| Formula | Space group | System | measured | Method | Remark | Computed energy band gap [eV] |
|---|---|---|---|---|---|---|
| trigonal WSSe | P-3m1, no. 164 | - | WSSe (P3m1): optical gap = 1.89 eV (film, 1 layer, 4 K, reflectance contrast and photoluminescence) | GW (G0W0@HSE06) | - | 1.4 |
| Sc6AsP2Se3 | C2/m | - | - | r2SCAN | - | 0.0 |
| Ga2AlInAs3Sb | Cm, No. 8 | - | - | HSE06 | - | 1.0 |
| α-Zr$_{2}$N$_{2}$S | - | -2.4% uniaxial strain along [0001] | Zr2N2S (P63/mmc): optical gap = 2.9 eV (film, nanostructure, 99 nm, ellipsometry) | HSE06 | - | 1.5 |
| tetragonal lithium magnesium tin selenide (Li$_{2}$MgSnSe$_{4}$) | I-4, no. 82 | - | Li2MgSnSe4 (orthorhombic): band gap = 2.62 eV | DD-RSH-CAM | - | 3.4 |
| rhombohedral Si$_{3}$H$_{12}$GaN | R3m, no. 160 | - | - | HSE06+D3 | - | 5.6 |
| CsInI2 | C2/c, No. 15 | - | - | HSE06 | - | 3.0 |
| LaAg2InO4 | P-3m1 | - | - | DSH | - | 2.6 |
| tetragonal scandium tantalum oxide (ScTaO$_{4}$) | I4$_{1}$/a, no. 88 | - | - | PBE0 | - | 6.3 |
| trigonal lithium thallium sulfide (LiTlS) | P3m1, no. 156 | +1.12% shear strain between [0001] and [1-100] | - | HSE06 | doubtful: the k-points may have missed a band edge, or a crossing of bands | 1.9 |
| orthorhombic strontium zinc oxide (SrZn$_{2}$O$_{3}$) | Immm, no. 71 | -4.5% biaxial strain in the (001) plane, other dimensions held | - | vdW-DF2 | - | 1.5 |
| CsCaLaI6 | P312 | - | - | WC | - | 3.3 |
| tetragonal GaInSbN | P4/nmm, no. 129 | - | - | HSE06 | - | 0.0 |
| tetragonal SnGeS$_{4}$ | I-4, no. 82 | - | - | mBJ | - | 3.2 |
| rhombohedral Ge$_{2}$Sc$_{2}$Se$_{5}$ | R3m, no. 160 | - | - | HSE06 | - | 0.0 |
| CaZrF6 | R-3 | on the lattice of CaTiF6 | - | HSE06 | - | 9.5 |